1. orthorhombic GaAg7 [Fmmm]: GGA-PBEsol (remark: without LO-TO splitting) highest-frequency Γ mode without LO–TO splitting 177 cm^-1
2. rhombohedral Cu2Pd4YSi [R-3m]: PET-OMAD-S (machine-learned potential) (remark: without LO-TO splitting) highest-frequency Γ mode without LO–TO splitting 404 cm^-1
3. cubic Al3S4 [P-43m]: MACE-MPA-0 (machine-learned potential) (remark: without LO-TO splitting) highest-frequency Γ mode without LO–TO splitting 391 cm^-1
4. monoclinic ordered GaP0.5As0.5 [Cm], +1% equibiaxial strain in (010): r²SCAN (remark: without LO-TO splitting) highest-frequency Γ mode without LO–TO splitting 360 cm^-1
5. Ca2LuAgTe4 [P2/m]: PET-MAD-S 1.6 (machine-learned potential) (remark: without LO-TO splitting) highest-frequency Γ mode without LO–TO splitting 207 cm^-1
6. tetragonal ZnGeTe2 [P4/mmm]: PET-OMAD-S (machine-learned potential) (remark: without LO-TO splitting) highest-frequency Γ mode without LO–TO splitting 121 cm^-1
7. ε-iron monosilicide, at 8 gigapascals: DFT-LDA (remark: without LO-TO splitting) highest-frequency Γ mode without LO–TO splitting 517 cm^-1; vs observed: FeSi (cubic B20, P213) at ambient pressure: highest zone-centre phonon 454 cm⁻¹ (single crystal, 4 K, far-infrared reflectivity)
8. rhombohedral HgPtF6 [R-3]: GGA-PBEsol (remark: without LO-TO splitting) highest-frequency Γ mode without LO–TO splitting 579 cm^-1